Computed values

At the DFT-r2SCAN level, tetragonal BaCa₄Mg (space group P4/mmm) shows a unit-cell parameter a of 4.135 Å and a unit-cell parameter c of 14.98 Å.
According to r²SCAN+D3(BJ), a 2D slab of monoclinic SnGeSb₄Te₈ (space group Pm) (2 layers) (remark: doubtful) has an E_vac − EF of 5.30 eV.
According to DFT-HSE06, the (1 0 0) tetragonal Ti₂PdSi₂ surface (space group P4/mbm) (6.2 Å film) has an E_vac − EF of 3.78 eV.
At the DFT-PBEsol level, a niobium dopant on a tungsten site in orthorhombic WCrFe (space group Imma) (1 in 12) shows a substitutional energy of -0.16 eV.
According to DFT-PBEsol, monoclinic Ni₇Zn₃ (space group C2/m) has a density of states within about 0.2 eV of the Fermi energy of 0.960 states/eV per atom, a spin polarisation in the vicinity of the Fermi level of -33.06 %, a Voigt–Reuss–Hill shear modulus of 76.61 GPa, a Hill-averaged Young's modulus of 203.1 GPa, a max. atomic spin moment ms of 0.311 Bohr magnetons and a ν_VRH of 0.326.
According to SevenNet-0 (machine-learned potential), PdPt5NiSn (space group Pmmm) has a bulk modulus B of 203 GPa.
At the DFT-PBEsol level, Rh4Cu (space group I4/m) shows a cell volume per atom of 13.1 Å³ per atom.
According to r²SCAN+SOC, Cu substituting for Au in BaAu (space group Pnma) (1 in 16) (remark: doubtful: it includes the strain energy of another functional's geometry) has a substitutional energy of 1.55 eV.
According to DFT-r2SCAN, the (0 1 0) monoclinic MgZn₃SSe₃ surface (space group Cm) (8.0 Å film) has a calculated minimum vertical band gap of 2.917 eV.
According to DFT-PBEsol, a boron dopant on a zinc site (4-fold site) in tetragonal Zn₂TiO₄ (1 in 8) has a total magnetic moment per cell of 0.957 Bohr magnetons and a max. atomic spin moment ms of 0.190 Bohr magnetons.
According to DFT-r2SCAN, the (10-10) hexagonal Ta₂NiAl₃ surface (space group P6₃/mmc) (13.2 Å film) has an E_vac − EF of 4.24 eV.
According to DFT-r2SCAN, a lanthanum dopant on a molybdenum site (site 1 of 2) in hexagonal MoN (space group P6₃/mmc) (1 in 16) has a density of states within about 0.4 eV of the Fermi energy of 0.381 states/eV per atom.
At the DFT-r2SCAN level, an indium dopant on an aluminum site in orthorhombic AuAl (space group Cmcm) (1 in 12) (remark: doubtful) shows a density of states within about 0.4 eV of the Fermi energy of 0.244 states/eV per atom.
According to PBEsol+DMFT, tetragonal FeSn₂ (space group I4/mcm) (remark: not the ground state) has a largest paramagnetic-state d-shell local moment at long times of 1.456 Bohr magnetons and a largest instantaneous d-shell magnetic moment of 2.152 Bohr magnetons.
According to OFR2, cubic MgGa₁₂ (space group Im-3) has a density of states within about 0.4 eV of the Fermi energy of 0.373 states/eV per atom.
At the AM05 level, a neutral platinum-on-silicon antisite (next to 2 Pt and 1 Si) in monoclinic La₃Pt₂Si₄ (space group C2/m) (27-atom cell, from the pure elements) (remark: doubtful: it includes the strain energy of another functional's geometry) shows a formation energy E_f of 0.43 eV.
At the DFT-r2SCAN level, tetragonal Cs₂PbCl₂I₂ (space group I4/mmm) shows a cell volume per atom of 44.5 Å³ per atom.
At the DFT-HSE06 level, the (0 0 1) monoclinic FePt₂Ni₆ surface (space group C2/m) (14.4 Å film) shows an E_vac − EF of 4.71 eV.
According to SCAN+rVV10, cubic WO₃ has a calculated maximum bandgap in the neighbourhood of the Fermi energy of 0.881 eV and a calculated ε(lowest unoccupied) − ε(highest occupied) of 0.881 eV. As measured, WO3 (monoclinic) has a band gap of 2.6 eV (approximate value).
According to DFT-PBEsol, a neutral vacant indium site (site 3 of 4) in monoclinic In₄Al₄P₇As (space group Pm) (32-atom cell) has an average outward displacement of the defect's nearest neighbors of -0.165 Å and a largest atomic shift in the host crystal of 0.403 Å.
According to DFT-r2SCAN, a neutral titanium self-interstitial in cubic Ba₂TiSnO₆ (space group Fm-3m) (40-atom cell) has a largest atomic shift in the host crystal of 0.923 Å.
At the DFT-r2SCAN level, triclinic Sr₂Pt₂Sn (space group P-1) shows a unit-cell parameter a of 5.906 Å, a b of 5.907 Å and a unit-cell parameter c of 8.442 Å.
At the vdW-DF2 level, half-Heusler MnRhSb shows a density of states within about 0.2 eV of the Fermi energy of 0.633 states/eV per atom, a mean Fermi velocity ⟨vF⟩ of 3.960 10⁵ m/s, a spin polarisation in the vicinity of the Fermi level of 26.19 % and a max. atomic spin moment ms of 3.338 Bohr magnetons.
At the DFT-HSE06 level, rhombohedral FeCo₂Ni (space group R3m) shows a total magnetic moment per atom of 1.88 μB per atom.
According to BEEF-vdW, neutral boron at an interstitial site in tetragonal MnIr₃ (space group I4/mmm) (32-atom cell, Ir-rich) (remark: doubtful: it includes the strain energy of another functional's geometry) has a formation energy E_f of 0.99 eV.
According to DFT-HSE06, γ-TaNO has a calculated maximum bandgap in the neighbourhood of the Fermi energy of 3.425 eV and a calculated ε(lowest unoccupied) − ε(highest occupied) of 3.425 eV. Experimentally, it has a band gap of 2.03 eV (powder, optical).
According to PBEsol+DMFT, a zinc dopant on a thallium site in orthorhombic Tl₂Fe₃S₄ (space group Ibam) (25% Zn) has a largest paramagnetic-state d-shell local moment at long times of 1.039 Bohr magnetons and a largest instantaneous d-shell magnetic moment of 2.050 Bohr magnetons.
At the DFT-PBEsol level, monoclinic Mg₂AuGa₂ (space group C2/m) shows a density of states within about 0.4 eV of the Fermi energy of 0.299 states/eV per atom.
According to PET-OMat-S (machine-learned potential), a niobium dopant on an antimony site (6-fold site) in trigonal YSb₄Te₇ (space group P-3m1) (1 in 12) (remark: doubtful: it includes the strain energy of another functional's geometry) has a substitutional energy of 0.20 eV.
At the HISS+SOC level, a sheet of MoSSe (space group Pnnm) (1 layer) shows an electron affinity (EA) of 3.99 eV.
According to DFT-PBEsol, the (1 0 0) tetragonal FePd₂Cu surface (space group I4/mmm) (9.7 Å film) has a density of states within about 0.2 eV of the Fermi energy of 0.752 states/eV per atom, a spin polarisation in the vicinity of the Fermi level of -65.64 % and a max. atomic spin moment ms of 3.333 Bohr magnetons.
According to r²SCAN+SOC, the (001) surface of Y5Bi4S (space group I4/m) (12.3 Å film) has a density of states within about 0.2 eV of the Fermi energy of 0.259 states/eV per atom.